copper platinum selenide (CuPt2Se4) (Fd-3m); r2SCAN+rVV10; mean atomic volume: 20.3 A^3/atom
zinc palladium fluoride (ZnPdF6) (R-3); r2SCAN+rVV10; mean atomic volume: 11.7 A^3/atom; vs expt.: volume = 12.10 Å³/atom (diffraction)
magnesium aluminum selenide (Mg3Al2Se6) (R-3m); r2SCAN+rVV10; mean atomic volume: 22.6 A^3/atom
α-VSr2O4; r2SCAN+U; mean atomic volume: 13.3 A^3/atom; vs expt.: volume = 13.22 Å³/atom (diffraction)
Sc-Ga compound ScGa (Cmcm); DFT-r2SCAN; mean atomic volume: 19.9 A^3/atom; vs expt.: volume = 19.98 Å³/atom (diffraction)
MgCu2SiSe2S2 (C2); r2SCANh; mean atomic volume: 20.2 A^3/atom
Ca-Au compound Ca5Au2 (C2/c), nonmagnetic calculation; DFT-r2SCAN; mean atomic volume: 31.7 A^3/atom; vs expt.: Ca5Au2 (C2/c): volume = 31.50 Å³/atom (diffraction)
C1b NiMnSb; DFT-r2SCAN; mean atomic volume: 17.1 A^3/atom; vs expt.: volume = 17.16 Å³/atom (diffraction)
silver titanium telluride (Ag2TiTe3) (C2/m); DFT-r2SCAN; mean atomic volume: 26.9 A^3/atom
Cd2SiTe4 (I-4); vdW-DF3-opt2; mean atomic volume: 32.1 A^3/atom
CsCl-type BeRh; DFT-r2SCAN; mean atomic volume: 10.6 A^3/atom
Rh-Pt compound Rh2Pt5 (C2/m); DFT-r2SCAN; mean atomic volume: 15.0 A^3/atom
bismuth magnesium manganese oxide (Bi2MgMnO6) (C2/c); r2SCAN+U; mean atomic volume: 11.9 A^3/atom
K2Zr2O5 (Pnna); DFT-r2SCAN; mean atomic volume: 15.3 A^3/atom; vs expt.: volume = 15.36 Å³/atom (diffraction)
Ti3CSe (Cmcm); DFT-r2SCAN; mean atomic volume: 13.8 A^3/atom
Pa-Sc-Fe compound PaSc2Fe (Pnma); DFT-r2SCAN; mean atomic volume: 21.6 A^3/atom
Bi3PTe2 (C2/c); r2SCAN+rVV10; mean atomic volume: 30.1 A^3/atom
lithium manganese oxide (Li3MnO3) (P42/mnm); DFT-r2SCAN; mean atomic volume: 9.8 A^3/atom
rubidium copper selenide (RbCu3Se2) (C2); DFT-HSE06; mean atomic volume: 21.3 A^3/atom
ZnSrOS (P63mc); DFT-r2SCAN; mean atomic volume: 19.2 A^3/atom
MgTaRu2 (Fm-3m); DFT-r2SCAN; mean atomic volume: 15.0 A^3/atom
AgIn3As2S2 (P-4m2); r2SCAN+rVV10; mean atomic volume: 26.1 A^3/atom
potassium manganese chromium sulfide (K2MnCr2S6) (Cm); DFT-r2SCAN; mean atomic volume: 21.6 A^3/atom
Li-Cu-Zn compound Li2Cu5Zn5 (C2/m); DFT-r2SCAN; mean atomic volume: 12.5 A^3/atom
zirconium tin telluride (ZrSnTe4) (Cmc21); optB86b-vdW; mean atomic volume: 31.5 A^3/atom
SrZn2N2 (P-3m1); DFT-r2SCAN; mean atomic volume: 13.4 A^3/atom
cadmium zinc sulfide (CdZn2S3) (Cc); r2SCANh; mean atomic volume: 21.3 A^3/atom
cadmium tin iodide (CdSnI4) (R-3m); HSE06+D3; mean atomic volume: 36.3 A^3/atom
La2ScSi2 (P4/mbm); r2SCAN+rVV10; mean atomic volume: 25.4 A^3/atom
tetragonal Na3PS4 (P-421c); DFT-r2SCAN; mean atomic volume: 21.3 A^3/atom; vs expt.: volume = 21.44 Å³/atom (300 K, diffraction)
lead manganese oxide (PbMn2O6) (P-31m); DFT-r2SCAN; mean atomic volume: 10.7 A^3/atom
indium selenide (InSe) (R3m); HSE06+D3; mean atomic volume: 28.1 A^3/atom